{"formula": "rock-salt BaSe", "sg": "Fm-3m", "case": "(001) surface, 16.7 Å film", "xc": "GGA-PBE", "IP [eV]": 4.25, "lab value": "BaSe (cubic, Fm-3m): ionisation energy = 4.7 eV (298 K, photoelectric threshold)"}
{"formula": "Sc9Al2InN12", "sg": "C2/m, No. 12", "xc": "GGA-PBE", "remark": "doubtful: it includes the strain energy of another functional's geometry", "formation energy per atom [eV per atom]": -1.78}
{"formula": "Cd2ZnSTe2", "sg": "Cm, No. 8", "case": "(010)-oriented surface, 6.6 Å film", "xc": "PBE0@PBE", "IP [eV]": 6.43}
{"formula": "Hf3TiTe8", "sg": "P2/m, No. 10", "xc": "GGA-PBE", "remark": "doubtful: the average over energy may be far from the value at the Fermi level itself, and can even change the other way", "density of states N(E) averaged over approximately EF ± 0.4 eV [states/eV per atom]": 0.338}
{"formula": "3R-MoS2", "sg": "R3m", "case": "sheet, 3 layers", "xc": "HSE06@PBE", "remark": "doubtful", "IP [eV]": 5.34, "lab value": "MoS2 (2H monolayer, P63/mmc): ionisation energy = 6.02 eV (monolayer, UPS)"}
{"formula": "Ir4Cd", "sg": "R-3m", "case": "(10-11) surface, 4.7 Å film", "xc": "r2SCAN meta-GGA", "density of states N(E) averaged over approximately EF ± 0.2 eV [states/eV per atom]": 1.182}
{"formula": "In3Al3P3SbAs2", "sg": "Pm, No. 6", "xc": "GGA-PBE", "Voigt–Reuss–Hill shear modulus [GPa]": 32.18, "Hill Young's modulus EH [GPa]": 81.58, "highest Γ-point phonon frequency of the simulation cell [1/cm]": 397.0, "formation energy referenced to the Pmm2 phases of InAlPAs and InAlPSb [meV atom⁻¹]": 5.885, "Voigt-Reuss-Hill Poisson ratio ν_VRH": 0.268, "empirically predicted hardness HV [GPa]": 4.859}
{"formula": "GaAlTe2", "sg": "P3m1, No. 156", "case": "free-standing 2D crystal, 2 layers", "xc": "PBE+D3", "remark": "doubtful", "electron affinity (EA) [eV]": 3.23}
{"formula": "corundum-type In2O3", "sg": "R-3c", "xc": "r2SCAN meta-GGA", "formation energy per atom [eV per atom]": -1.83, "lab value": "formation enthalpy = -925.92 kJ/mol (α, 298 K)"}
{"formula": "beta-germanium nitride", "case": "neutral F_i, 28-atom cell", "xc": "GGA-PBEsol", "remark": "doubtful: the moment doesn't fit the electron count, so bands are partly filled on this k-mesh", "total spin moment ms of the cell [μB]": 0.578, "highest spin magnetic moment among all atomic sites [μB]": 0.184}
{"formula": "TiGe2O6", "sg": "C2/c", "xc": "revTPSS", "hole effective mass (harmonic mean over directions) [mₑ]": 2.322}
{"formula": "In8Ga4PNSb10", "sg": "P3m1", "xc": "GGA-PBEsol", "remark": "doubtful: the cell and its end members may not have kept one structure", "formation energy referenced to the P3m1 phases of In4Ga2PSb5 and In4Ga2NSb5 [meV atom⁻¹]": 1.707}
{"formula": "Ga4AlAs3Sb2", "sg": "Cm", "xc": "DFT-LDA", "formation energy per atom [eV per atom]": -0.26}
{"formula": "InGaS2", "sg": "R3m", "xc": "PBE+D3(BJ)", "Voigt–Reuss–Hill shear modulus [GPa]": 19.97, "Hill Young's modulus EH [GPa]": 49.54, "C11 [GPa]": 90.02, "C12 [GPa]": 26.19}
{"formula": "zinc-blende titanium carbide", "xc": "GGA-PBEsol", "unit cell dimension a [Å]": 4.685}
{"formula": "InGaBi2", "sg": "P-4m2, No. 115", "xc": "rSCAN", "density of states N(E) averaged over approximately EF ± 0.4 eV [states/eV per atom]": 0.314}
{"formula": "HfZrTi2S8", "sg": "Pm, No. 6", "case": "Ta_Ti (site 1 of 2), 1 in 4", "xc": "GGA-PBEsol", "remark": "doubtful: the moment doesn't fit the electron count, so bands are partly filled on this k-mesh", "computed max. energy gap near EF [eV]": 0.343, "computed HOMO-LUMO gap [eV]": 0.000}
{"formula": "TaC (tantalum carbide)", "sg": "P6_3mc, No. 186", "xc": "GGA-PBEsol", "unit cell dimension a [Å]": 3.399, "lattice parameter c [Å]": 10.98, "ρ_calc [g/cm^3]": 11.67, "mean NN distance [Å]": 2.064, "smallest interatomic separation [Å]": 2.055, "lab value": "TaC (face-centred cubic, Fm-3m): density = 14.3 g/cm³"}
{"formula": "Mg3Zn2HgO6", "sg": "C2, No. 5", "xc": "MACE-MPA-0 (machine-learned potential)", "Voigt–Reuss–Hill shear modulus [GPa]": 35.79, "Hill Young's modulus EH [GPa]": 96.19, "highest Γ-point phonon frequency of the simulation cell [1/cm]": 505.5, "formation energy referenced to the P-4m2 phases of MgZnO2 and MgHgO2 [meV atom⁻¹]": 4.377}
{"formula": "InGa2Al2As5", "sg": "Cm", "case": "(010) surface, 6.2 Å film", "xc": "PET-MAD-S 1.6+D3(BJ) (machine-learned potential)", "γ_surf [J m-2]": 0.90}
{"formula": "MgZnGa4O8", "sg": "F-43m, No. 216", "case": "neutral v_O (next to 3 Ga and 1 Zn), 28-atom cell, from the pure elements", "xc": "GGA-PBEsol", "formation energy [eV]": 4.99}
{"formula": "Li2NbSbO6", "sg": "R-3, No. 148", "case": "neutral v_O, 40-atom cell", "xc": "GGA-PBE", "computed max. energy gap near EF [eV]": 1.797, "computed HOMO-LUMO gap [eV]": 1.797}
{"formula": "Al4Co3Ru", "sg": "Im-3m", "xc": "PET-MAD-S 1.6 (machine-learned potential)", "Debye temperature from elastic wave velocities [K]": 657.9}
{"formula": "6H-zinc sulphide", "xc": "GGA-PBE", "formation energy per atom [eV per atom]": -0.82, "lab value": "ZnS (β, F-43m): formation enthalpy = -203 kJ/mol"}
{"formula": "TiAu2", "sg": "I4/mmm", "case": "(001) surface, 16.9 Å film", "xc": "GGA-PBE", "remark": "doubtful", "workfunction [eV]": 4.85}
{"formula": "Pb3S2Se", "sg": "P-3m1", "case": "(11-20) surface, 8.4 Å film", "xc": "DFT-LDA", "electron affinity (EA) [eV]": 3.73}
{"formula": "WMoTe4", "sg": "C2/m, No. 12", "case": "free-standing 2D crystal, 2 layers", "xc": "PBE+D3(BJ)", "remark": "doubtful", "electron band mass [mₑ]": 0.51}
{"formula": "SnGeSe2", "sg": "Pmc2_1, No. 26", "xc": "GGA-PBE", "computed min. direct gap [eV]": 0.908}
{"formula": "Pd2TeSe3", "case": "free-standing 2D crystal", "xc": "GGA-PBE", "formation energy per atom [eV per atom]": -0.26}
{"formula": "CdMnBr2Cl2", "case": "free-standing 2D crystal", "xc": "GGA-PBE", "electron affinity (EA) [eV]": 4.24}
{"formula": "Sn4GeSeTe4", "sg": "Cm, No. 8", "case": "In_Sn (site 4 of 4), 1 in 12", "xc": "GGA-PBEsol", "computed HOMO-LUMO gap [eV]": 0.000}
{"formula": "LaNbN2Cl2", "sg": "R3m", "xc": "PBE+D3(BJ)", "remark": "doubtful", "hole effective mass (harmonic mean over directions) [mₑ]": 3.210}